gas-phase dissociation ZrCl2(OMe) → ZrCl2 + OCH3
functional: r2SCAN-D4//ωB97X-D3(BJ)
remark: not checked against measurements
dissociation energy at 0 K: 5.09 eV

aqueous-phase ligand exchange between [Ti(C2H3O2)(OH)3(H2O)] and C2H4O2 yielding [TiO(C2H3O2)2(H2O)2] + H2O, ligand, in any protonation state: acetate
functional: PBE0-D3(BJ)/SMD//B3LYP-D4 with 12 explicit outer waters
remark: not checked against measurements, and ωB97M-V/SMD's mean absolute error on binding constants is 1.8 log units
log10 equilibrium constant (25 °C): 1.0

Zn in place of one Ni atom in the top plane of the ferromagnetic Ni(111) surface
functional: r2SCAN+rVV10 on rescaled rev-vdW-DF2 geometries
remark: the same calculation in rev-vdW-DF2 missed its lab check on pure metals
E_f(Zn_Ni) vs. solid Zn and FM bulk Ni: -0.79 eV
energy of the impurity at this site relative to the same kind of site 4.0 Å deep (negative means more stable here): -0.44 eV

aqueous conversion of [Cd(CH2N5)(H2O)5]⁺ (octahedral, singlet, ligand bound by 1 ring N) to [Cd(CH2N5)(H2O)6]⁺ (capped octahedral, singlet, ligand bound by 1 ring N), balanced by liquid water; ligand, in any protonation state: 5-aminotetrazolate
functional: ωB97M-V/SMD//B3LYP-D4 with 12 explicit outer waters and a learned potential's vibrations
remark: not checked against measurements; unsure by about 10 kJ/mol
ΔG° at 25 °C: 25.0 kJ/mol

4H-SiC(0001), with one H on each top Si atom, C atom (in C3H9Si; bonded to 3 H and Si; one of 3 alike) of the adsorbed product of the step Si-H* + SiMe3(NMe2) → Si-SiMe3* + HNMe2, coverage 1.02 per nm²
functional: PBEsol ΔSCF on r2SCAN+rVV10 geometries
remark: its lab check passed, but had no case like this; the product may have lower forms
C 1s XPS peak position on a binding-energy scale zeroed at the adsorbate-free surface's vacuum level and calibrated with one measured line: 288.87 eV
C 1s chemical shift referenced to the substrate's own C 1s line: 0.71 eV

gas-phase ligand exchange Ru(C2H5)Cp(CO)2 + AlCl3 → RuCpCl(CO)2 + Al(C2H5)Cl2
functional: transition-state theory with Eckart tunneling on ωB97M-V//ωB97X-D3(BJ)
remark: not checked against measurements
base-10 logarithm of the high-pressure-limit probability of reaction per collision at 100 °C: -9.7
base-10 logarithm of the high-pressure-limit probability of reaction per collision at 200 °C: -8.9
base-10 logarithm of the high-pressure-limit probability of reaction per collision at 300 °C: -8.4
base-10 logarithm of the high-pressure-limit probability of reaction per collision at 400 °C: -8.1

Si in place of one Co atom 1.9 Å below the Co/Si-terminated CoSi2(110) surface
functional: rev-vdW-DF2
remark: metastable, as a structure with a displaced host atom lies lower
Si z-coordinate relative to the top atoms of the clean slab (positive towards vacuum): -1.80 Å
off-site displacement of Si: 0.13 Å
nearest Si–Si distance for the Si atom: 2.47 Å
Bader charge on Si: -0.60 e
largest atomic displacement in the host lattice: 0.34 Å

gas-phase protolysis MoOF4 + HN(CH3)2 → MoO(N(CH3)2)F3 + HF
functional: transition-state theory with Eckart tunneling on PW6B95-D3(BJ)//ωB97X-D3(BJ)
remark: the same calculation in ωB97M-V missed its lab check on rates
log10 rate constant (cm3 molecule-1 s-1, 100 °C, high-P limit): -18.4
log10 rate constant (cm3 molecule-1 s-1, 200 °C, high-P limit): -17.5
log10 rate constant (cm3 molecule-1 s-1, 300 °C, high-P limit): -16.9
log10 rate constant (cm3 molecule-1 s-1, 400 °C, high-P limit): -16.5

gas-phase dissociative ionization e⁻ + InF3(py) → InF2(py) + F⁺ + 2 e⁻, py: pyridine
functional: PBE0-D3(BJ)//ωB97X-D3(BJ)
remark: not checked against measurements
thermochemical threshold E_th(0 K): 22.09 eV

aqueous half-reaction [WO(OH)(H2O)4]²⁺ + H⁺ + e⁻ ⇌ [W(OH)2(H2O)4]²⁺
functional: PBE0-D3(BJ)/SMD//B3LYP-D4 with no outer waters
remark: the same calculation in ωB97M-V/SMD missed its lab check; the method's mean absolute error on like measurements is 0.38 V
standard reduction potential vs. SHE: -0.44 V

Rh2Si in Pnma, interstitial Si
functional: PBEsol + transition-state theory with r2SCAN vibrations
remark: the same calculation in r2SCAN missed its lab check on diffusion in compounds
log10 D_d ∥ c (defect diffusivity in cm²/s, T = 300 °C): -10.5

silicon dangling bond with two Si neighbors and one O neighbor, near the interface between Si(001) and HfSiO4, 0.6 Å into the Si from interface 2, the lower (001) face of Si against HfSiO4, Fermi level at the VBM of Si, against H2 molecules
functional: HISS
remark: one site in one model; a nearby site is lower; a lower state of another sort isn't counted; not checked against measurements
E_f from the H-passivated site, q = -1: 2.77 eV

one Ti atom filling a single Si vacancy 2.1 Å beneath the Sc-terminated (010) facet of ScSi, axes c < a < b, Ti relaxes off the site
functional: BEEF-vdW on rescaled rev-vdW-DF2 geometries
remark: the same calculation in rev-vdW-DF2 missed its lab check on pure metals; a host atom moved far off its site
Ti-for-Si substitution energy vs. solid titanium and silicon: 2.86 eV

gaseous Al(CH3CH2CH2CH2)(CH3)2, 10 Pa in N2 carrier gas at 100 Pa
functional: PBE0-D3(BJ)
remark: not checked against measurements
log10 of the fraction of formula units in monomeric form at equilibrium at 100 °C: 0.0
log10 of the fraction of formula units in monomeric form at equilibrium at 200 °C: 0.0
log10 of the fraction of formula units in monomeric form at equilibrium at 300 °C: 0.0
log10 of the fraction of formula units in monomeric form at equilibrium at 400 °C: 0.0

copper dialuminide in I4/mcm, θ phase structure
functional: GGA-PBEsol
mean atomic volume: 14 Å³/atom
measured: volume 14.96 Å³/atom (diffraction)

sapphire (alumina), In-for-Al substitution, charge +1, spin 1/2, about C1 symmetry, nucleus: Al with 6 O at 1.85 to 1.97 Å, 3.33 Å from the atom with the most spin
functional: PBEsol on HSE06 geometries
∫(ρ↑ − ρ↓) dV over the atom's Voronoi cell: 0.000 electrons